DFT results

At the MACE-MPA-0 (machine-learned potential) level, Ca2MgO3 (space group Immm) shows a volume of 12.7 Å³/atom.
According to PET-OMAD-S (machine-learned potential), CaAgAs (space group #187) has a volume of 22.3 Å³/atom. As measured, CaAgAs (P-62m) has a volume of 21.32 Å³/atom (diffraction).
According to GGA-PBEsol, BaZnMnO$_4$ (space group #42) (remark: doubtful: it relaxed to a cell whose proportions differ from the given one's by over 8%) has a volume of 13.2 Å³/atom.
At the WC level, rhombohedral Bi (space group #166) shows a volume of 34.7 Å³/atom. In the lab, it shows a volume of 35.38 Å³/atom (diffraction).
According to r²SCAN, PuAl$_3$ (space group #221) has a volume of 18.9 Å³/atom.
At the HSE level, FrRb$_2$TaTe$_4$ (space group #121) shows a volume of 47.0 Å³/atom.
At the r²SCAN level, Sr$_2$LuInTe$_4$ (space group #74) (C2/m ordering, 62% unlike pairs) shows a volume of 34.5 Å³/atom.
According to GGA-PBEsol, Sc$_4$C$_2$SbAs (space group #187) (+0.5% (11$\bar{2}$0) biaxial strain) has a volume of 16.8 Å³/atom.
At the GGA-PBEsol level, USn$_3$ (space group #221) (remark: not the ground state) shows a volume of 23.4 Å³/atom. As measured, it has a volume of 24.75 Å³/atom (diffraction).
At the GGA-PBEsol level, Ce2N2Cl5 (space group Cmmm) (at 3 GPa) shows a volume of 23.7 Å³/atom.
At the r²SCAN level, InBP$_2$ (space group #115) shows a volume of 17.8 Å³/atom.
According to r²SCAN, Sc$_4$In$_3$N$_7$ (space group #139) (-1% (001) biaxial strain) has a volume of 11.9 Å³/atom.
According to r²SCAN, NiBiNO (space group P4/nmm) (at 12 GPa) has a volume of 12.3 Å³/atom.
At the GGA-PBEsol level, MgVF$_6$ (space group #123) (P4/mmm ordering, 67% unlike pairs) shows a volume of 14.1 Å³/atom.
At the GGA-PBEsol level, Be3Zn4S5Se2 (space group R3m) shows a volume of 17.9 Å³/atom.
At the r²SCAN level, FeAu$_4$PdSb (space group #123) (remark: not the ground state) shows a volume of 18.7 Å³/atom.
According to WC, Ba$_4$BiTe$_2$Br (space group #139) has a volume of 41.8 Å³/atom.
According to HSE, HfGeO$_4$ (space group #65) has a volume of 10.8 Å³/atom. In the lab, HfGeO4 (I41/a) shows a volume of 10.34 Å³/atom (diffraction).
At the SevenNet-0 (machine-learned potential) level, VBBiO (space group P4/nmm) shows a volume of 17.6 Å³/atom.
At the GGA-PBEsol level, K$_2$NbBr$_4$I$_2$ (space group #139) shows a volume of 33.4 Å³/atom.
At the SevenNet-0 (machine-learned potential) level, CoNi$_4$Al$_5$ (space group #156) shows a volume of 13.1 Å³/atom.
According to r²SCAN, Rb2AgLaCl6 (space group Fm-3m) has a volume of 32.4 Å³/atom.
According to HSE06+D3, CdPbO$_2$ (space group #25) (8 GPa) has a volume of 14.5 Å³/atom.
At the r²SCAN level, CrAu$_4$Mg$_3$ (space group #139) (remark: not the ground state) shows a volume of 17.2 Å³/atom.
At the LDA level, Mn2CoSn (space group F-43m) shows a volume of 12.5 Å³/atom.
According to r²SCAN, ZrSiO4 (space group Pmmm) has a volume of 10.6 Å³/atom. Measurements on ZrSiO4 (I41/amd) find a volume of 10.94 Å³/atom (diffraction).
At the vdW-DF3-opt2 level, SrAg$_4$ (space group #139) shows a volume of 22.9 Å³/atom.
At the r²SCAN level, Bi3AlO6 (space group R3) (at 9 GPa) shows a volume of 12.9 Å³/atom.
At the MACE-MPA-0 (machine-learned potential) level, Ni$_8$N (space group #225) shows a volume of 10.4 Å³/atom.
According to GGA-PBEsol, In6AlAs6Sb (space group R3m) has a volume of 28.3 Å³/atom.
At the r2SCAN-L level, Cd$_4$Pd$_2$GaAl (space group #187) shows a volume of 18.8 Å³/atom.
According to HSE, Lu2NBi (space group P4/nmm) (at 2 GPa) has a volume of 21.5 Å³/atom.